First-principles data

[HSE06] Cd2AlNS2 in Cmc21, no. 36: D_calc = 4.756 g cm⁻³, mean nearest-neighbour distance = 2.131 Å, length of lattice vector a = 11.87 Å, cell parameter along the b axis = 6.628 Å, unit cell dimension c = 5.855 Å, Cd-site bond distance averaged over the first neighbor shell = 2.222 Å
[PBEsol] TiMnCoGa in F-43m, no. 216, -1.6% biaxial strain in the (001) plane: D_calc = 8.081 g cm⁻³, mean nearest-neighbour distance = 2.491 Å, shortest center-to-vertex distance in the Mn coordination polyhedron = 2.491 Å, maximum first-shell Mn–neighbour separation r_max = 2.491 Å, relative change in the (001) interplanar spacing = 1.764 %
[rev-vdW-DF2] WSn3S2Se6 in P2/m, no. 10: D_calc = 6.107 g cm⁻³, mean nearest-neighbour distance = 2.592 Å, length of lattice vector a = 5.867 Å, cell parameter along the b axis = 3.703 Å, unit cell dimension c = 13.49 Å, angle β between the conventional lattice vectors a and c = 90.61 °
[PBEsol] Cu2UF6 in P321, no. 150: D_calc = 7.222 g cm⁻³, mean nearest-neighbour distance = 2.213 Å, length of lattice vector a = 5.844 Å, unit cell dimension c = 3.724 Å, mean Cu-site bond distance (CN = 6) = 2.230 Å
[HSE06] Rb3KIn4Bi4H4 in R3m, no. 160: D_calc = 5.149 g cm⁻³, mean nearest-neighbour distance = 2.375 Å, length of lattice vector a = 9.392 Å, unit cell dimension c = 20.20 Å, mean Bi-site bond distance (CN = 3) = 2.923 Å
[PBEsol] VWRh10 in Imm2, no. 44: D_calc = 12.89 g cm⁻³, mean nearest-neighbour distance = 2.643 Å, length of lattice vector a = 8.100 Å, cell parameter along the b axis = 8.591 Å, unit cell dimension c = 4.678 Å, mean W-site bond distance (CN = 12) = 2.685 Å
[r²SCAN] Na2InBiI6 in R3, no. 146: D_calc = 4.484 g cm⁻³, mean nearest-neighbour distance = 3.152 Å, length of lattice vector a = 8.052 Å, unit cell dimension c = 22.38 Å, mean I-site bond distance (CN = 4) = 3.254 Å
[HSE06] tetragonal zinc orthotitanate: D_calc = 5.293 g cm⁻³, mean nearest-neighbour distance = 1.951 Å, length of lattice vector a = 6.014 Å, unit cell dimension c = 8.418 Å, Zn-site bond distance averaged over the first neighbor shell = 2.065 Å [experiment: a = 6.007, c = 8.415 Å (powder XRD); Zn2TiO4 (spinel, Fd-3m): density 5.12 g/cm³]
[r²SCAN+rVV10] C16Co2F24Se8 in P-1, no. 2: D_calc = 3.180 g cm⁻³, mean nearest-neighbour distance = 1.465 Å, cell parameter along the b axis = 9.763 Å, Se-site bond distance averaged over the first neighbor shell = 1.870 Å
[PBEsol] strontium orthosilicate in I4/mmm, no. 139: D_calc = 5.317 g cm⁻³, mean nearest-neighbour distance = 2.024 Å, length of lattice vector a = 3.700 Å, unit cell dimension c = 12.20 Å, mean Sr-site bond distance (CN = 9) = 2.581 Å [experiment: Sr2SiO4 (orthorhombic, Pnma): density 4.5 g/cm³ (298 K)]
[PBEsol] B6Bi in R-3m, no. 166: D_calc = 6.111 g cm⁻³, mean nearest-neighbour distance = 1.818 Å, length of lattice vector a = 6.547 Å, unit cell dimension c = 12.03 Å, mean Bi-site bond distance (CN = 3) = 2.227 Å
[r²SCAN] Mn6NiAl in Pm-3: D_calc = 5.961 g cm⁻³, mean nearest-neighbour distance = 2.484 Å, length of lattice vector a = 4.873 Å, mean Mn-site bond distance (CN = 14) = 2.831 Å
[PBEsol] Mn2ZnGa in I4/mmm, no. 139: D_calc = 8.120 g cm⁻³, mean nearest-neighbour distance = 2.514 Å, length of lattice vector a = 3.555 Å, unit cell dimension c = 15.85 Å, mean Mn-site bond distance (CN = 12) = 2.582 Å
[PBEsol] La2Dy2Ge2O in I4/mmm, no. 139: D_calc = 7.649 g cm⁻³, mean nearest-neighbour distance = 2.660 Å, length of lattice vector a = 4.537 Å, unit cell dimension c = 16.12 Å, mean Dy-site bond distance (CN = 2) = 2.268 Å
[PBEsol] FeCo2Te4 in C2/m: D_calc = 8.668 g cm⁻³, mean nearest-neighbour distance = 2.522 Å, length of lattice vector a = 12.19 Å, cell parameter along the b axis = 3.816 Å, unit cell dimension c = 6.542 Å, angle β between the conventional lattice vectors a and c = 120.5 °
[r²SCAN] Zr3Ni2Cu in Cmmm, no. 65: D_calc = 7.568 g cm⁻³, mean nearest-neighbour distance = 2.706 Å, length of lattice vector a = 4.443 Å, cell parameter along the b axis = 13.93 Å, unit cell dimension c = 3.222 Å, mean Ni-site bond distance (CN = 8) = 2.781 Å
[HSE06+D3] C6HCl2N3O6 in C2, no. 5: D_calc = 1.886 g cm⁻³, mean nearest-neighbour distance = 1.302 Å, length of lattice vector a = 10.12 Å, cell parameter along the b axis = 8.001 Å, unit cell dimension c = 6.208 Å, angle β between the conventional lattice vectors a and c = 98.79 °
[HSE06] CdBeSSe in R3m, no. 160: D_calc = 4.576 g cm⁻³, mean nearest-neighbour distance = 2.279 Å, length of lattice vector a = 3.864 Å, unit cell dimension c = 39.15 Å, mean Be-site bond distance (CN = 4) = 2.260 Å
[r²SCAN] W2RuAl3 in R-3m, no. 166: D_calc = 10.59 g cm⁻³, mean nearest-neighbour distance = 2.530 Å, length of lattice vector a = 5.061 Å, unit cell dimension c = 11.66 Å, mean Ru-site bond distance (CN = 6) = 2.431 Å
[HSE06] Cs2BaCd2S4 in C2/m: D_calc = 4.257 g cm⁻³, mean nearest-neighbour distance = 2.837 Å, length of lattice vector a = 17.00 Å, cell parameter along the b axis = 4.398 Å, unit cell dimension c = 8.435 Å, angle β between the conventional lattice vectors a and c = 110.7 °
[r²SCAN] Ru4IrCu3Al8 in Amm2, no. 38: D_calc = 7.901 g cm⁻³, mean nearest-neighbour distance = 2.539 Å, length of lattice vector a = 3.019 Å, cell parameter along the b axis = 5.959 Å, unit cell dimension c = 23.43 Å, mean Ir-site bond distance (CN = 8) = 2.591 Å
[r²SCAN] La5Ge4 in C2/m: D_calc = 6.435 g cm⁻³, mean nearest-neighbour distance = 2.937 Å, length of lattice vector a = 11.44 Å, cell parameter along the b axis = 4.575 Å, unit cell dimension c = 10.45 Å, angle β between the conventional lattice vectors a and c = 111.6 °
[r²SCAN] Pt4Mg3Al in I4/mmm: D_calc = 12.08 g cm⁻³, mean nearest-neighbour distance = 2.687 Å, length of lattice vector a = 4.148 Å, unit cell dimension c = 14.06 Å, mean Mg-site bond distance (CN = 12) = 2.804 Å
[PBEsol] Pt5Ni3 in P4/mmm, spins alternating (110) planes: D_calc = 17.96 g cm⁻³, mean nearest-neighbour distance = 2.585 Å
[r²SCAN] CsTlTcFCl5 in P4mm: D_calc = 4.275 g cm⁻³, mean nearest-neighbour distance = 2.502 Å, length of lattice vector a = 7.180 Å, unit cell dimension c = 9.515 Å
[r²SCAN] calcium titanate in I4/m, no. 87: D_calc = 3.192 g cm⁻³, mean nearest-neighbour distance = 1.913 Å, length of lattice vector a = 12.68 Å, unit cell dimension c = 3.521 Å, mean Ca-site bond distance (CN = 5) = 2.323 Å [experiment: CaTiO3 (perovskite, Pnma): density 4.05 g/cm³ (synthetic)]
[r²SCAN] Mg7Tl in P-6m2, no. 187: D_calc = 3.452 g cm⁻³, mean nearest-neighbour distance = 3.153 Å, length of lattice vector a = 6.348 Å, unit cell dimension c = 5.163 Å, mean Tl-site bond distance (CN = 12) = 3.177 Å
[r²SCAN] TaNi3AlGa in Pmm2: D_calc = 10.02 g cm⁻³, mean nearest-neighbour distance = 2.493 Å
[r²SCAN] CaYCo2Si in Imm2: D_calc = 5.077 g cm⁻³, mean nearest-neighbour distance = 2.515 Å, length of lattice vector a = 3.746 Å, cell parameter along the b axis = 5.480 Å, unit cell dimension c = 8.761 Å, mean Si-site bond distance (CN = 4) = 2.271 Å
[r²SCAN+rVV10] CrIBr2 in C2, no. 5, spins alternating (001) planes: D_calc = 4.730 g cm⁻³, mean nearest-neighbour distance = 2.562 Å
[PBEsol] Mn2SnSe4 in I-42m, no. 121: D_calc = 5.155 g cm⁻³, mean nearest-neighbour distance = 2.471 Å, length of lattice vector a = 5.539 Å, unit cell dimension c = 11.44 Å, mean Sn-site bond distance (CN = 4) = 2.573 Å
[PBEsol] LiPtNiGa in F-43m, no. 216: D_calc = 11.02 g cm⁻³, mean nearest-neighbour distance = 2.529 Å, length of lattice vector a = 5.840 Å, mean Pt-site bond distance (CN = 8) = 2.529 Å